WHfC2 (space group P-6m2, hexagonal); PBE; ΔH_f -0.15 eV per atom
WMoGeSi (space group P3m1, trigonal); PBE+SOC; ΔH_f -0.05 eV per atom
calcite-type zinc carbonate; PBE (remark: doubtful: it includes the strain energy of another functional's geometry); ΔH_f -1.42 eV per atom [measured: formation enthalpy -812.78 kJ/mol (smithsonite, 298 K)]
CaGaC (space group P4/nmm); LDA (remark: doubtful: it includes the strain energy of another functional's geometry); ΔH_f 0.40 eV per atom
HfAl2 (space group P6/mmm, hexagonal); PET-MAD-S 1.6 (machine-learned potential); ΔH_f -0.44 eV per atom
NbVIr6 (space group Fm-3m, cubic); PET-OMAD-S (machine-learned potential); ΔH_f -0.53 eV per atom
InBP2 (space group P-4m2); LDA; ΔH_f 0.03 eV per atom
Heusler HfNi2Al; TPSS (remark: doubtful: it includes the strain energy of another functional's geometry); ΔH_f -0.63 eV per atom [measured: formation enthalpy -232.8 kJ/mol (high-temperature direct synthesis calorimetry)]